CdEuGeSe4 (#40) by PBE0 -> mean atomic volume 28.1 Å^3/atom
orthoferrite YbFeO3 (Pnma) by B3LYP -> total (electronic + ionic) dielectric constant 37.1
Nowotny–Juza lithium zinc nitride by HSE06+D3 -> E_f -0.43 eV per atom; vs measured: formation enthalpy -137 kJ/mol (powder, high-temperature oxide melt drop solution calorimetry)
CaZn2 (Imma) by B3LYP -> rigidity modulus μ of the isotropic aggregate 21.8 GPa, E (polycrystalline average) 55.2 GPa, orientation-averaged Poisson's ratio 0.266, elastic stiffness constant C11 102 GPa, elastic stiffness constant C12 8.5 GPa, elastic stiffness constant C13 23.2 GPa
sodium indate (NaInO2) (#166) by DFT (PBE) -> a-axis length 3.282 Å, lattice constant c 16.615 Å; vs measured: a = 3.235 Å (rhombohedral delafossite, hexagonal setting)
potassium nonahydridorhenate(VII) (K2ReH9) (#189) by B3LYP -> mean atomic volume 12.7 Å^3/atom; vs measured: volume 12.23 Å³/atom (diffraction)
dilithium tetraborate (Li2B4O7) (#110) by MACE-MPA-0 (a learned potential that was trained on PBE), at its own relaxed structure and not DFT's -> mean atomic volume 9.7 Å^3/atom; vs measured: volume 8.89 Å³/atom (diffraction)
cubic perovskite potassium manganese trifluoride (#221) by PBE+U -> rigidity modulus μ of the isotropic aggregate 27.2 GPa, E (polycrystalline average) 70.6 GPa, orientation-averaged Poisson's ratio 0.298, elastic stiffness constant C11 105 GPa, elastic stiffness constant C12 34.7 GPa, elastic stiffness constant C13 34.7 GPa; vs measured: shear modulus 30.96 GPa (perovskite, single crystal, 298 K, Hill average of single-crystal constants, ultrasonic pulse), Poisson's ratio 0.294 (cubic perovskite, 298 K, Hill average of single-crystal elastic constants, ultrasonic pulse), C11 114.6 GPa (cubic, single crystal, Brillouin scattering), C12 39.7 GPa (perovskite, 293 K, sound velocity)
magnesia (MgO) (#225) by PBE+D3 -> calculated min. direct gap 4.77 eV; vs measured: band gap 7.8 eV
Ti2Ag (I4/mmm) by r2SCAN+rVV10 -> a-axis length 2.928 Å, lattice constant c 11.822 Å; vs measured: a = 2.96, c = 11.85 Å (MoSi2 type (C11b), converted to the accepted unit cell)
CeRu4P12 (Im-3) by LAK -> a-axis length 8.116 Å; vs measured: a = 8.038 Å (X-ray diffraction)
lead(II) chromate (PbCrO4) (#14) by PBE+U -> rigidity modulus μ of the isotropic aggregate 15.2 GPa, E (polycrystalline average) 38.7 GPa, orientation-averaged Poisson's ratio 0.274, elastic stiffness constant C11 80.7 GPa, elastic stiffness constant C12 4.5 GPa, elastic stiffness constant C13 21.3 GPa
TiAg2Cs2S4 (#132) by SCAN -> calculated min. direct gap 2.11 eV
galena (lead sulphide) by DFT-LDA -> mean atomic volume 24.9 Å^3/atom; vs measured: volume 25.86 Å³/atom (120 K, diffraction)
barium iridium trioxide (BaIrO3) (#221) by r2SCAN+rVV10, corrected for spin-orbit coupling -> E_f -1.82 eV per atom
Os2La (#194) by vdW-DF2 -> net spin moment 0.00 μ_B/atom
rock-salt EuS (Fm-3m) by rVV10 -> net spin moment 3.47 μ_B/atom; vs measured: saturation moment per atom 3.5 μB (NaCl type, low temperature)
2H-aluminium nitride by BLYP -> total (electronic + ionic) dielectric constant 8.7; vs measured: static permittivity 8.5 (wurtzite, 300 K)
arsenic(III) iodide (AsI3) (#148) by BLYP (remark: it relaxed far from the starting structure) -> mean atomic volume 189.7 Å^3/atom; vs measured: volume 40.19 Å³/atom (diffraction)
C14 Mn2Ti by vdW-DF2 -> net spin moment 0.19 μ_B/atom
cubic boron monophosphide by B3LYP -> mean atomic volume 11.9 Å^3/atom; vs measured: volume 11.68 Å³/atom (diffraction)
zinc blende cuprous bromide by DFT-LDA -> calculated min. direct gap 0.46 eV; vs measured: band gap 3.1 eV (zincblende, low-temperature data where available)
VPbO3Cl (#62) by HSE06, corrected for spin-orbit coupling -> E_f -1.88 eV per atom
trithorium tetranitride (Th3N4) (#166) by DFT (PBEsol) -> E_f -1.68 eV per atom; vs measured: formation enthalpy -1315 kJ/mol (298.15 K, National Bureau of Standards evaluation of thermochemical measurements)
zinc blende beryllium selenide by vdW-DF-cx -> a-axis length 5.165 Å; vs measured: a = 5.139 Å (sphalerite, 298 K)
Sn3ZnCs2Se8 (#19) by RPBE (remark: it relaxed far from the starting structure) -> E_f -0.68 eV per atom
TlCr5Se8 (C2/m) by r2SCAN0 -> calculated band-gap energy 1.72 eV
defect stannite In2HgTe4 by HSEsol -> a-axis length 6.170 Å, lattice constant c 12.587 Å; vs measured: a = 6.186, c = 12.37 Å (defect stannite)
orpiment (diarsenic trisulfide) by r2SCAN meta-GGA -> atomisation energy per atom 3.09 eV per atom; vs measured: As2S3 (phase not stated): cohesive energy 3.32 eV per atom (heats of formation)
fcc strontium by r2SCAN0 -> a-axis length 6.154 Å; vs measured: a = 6.085 Å (α, fcc)
B2 nickel monoaluminide (#221) by DFT (PBEsol) -> mean atomic volume 11.7 Å^3/atom; vs measured: volume 11.96 Å³/atom (diffraction)
rutile zinc difluoride (#136) by DFT-LDA -> E_f -2.50 eV per atom; vs measured: formation enthalpy -764 kJ/mol (298 K)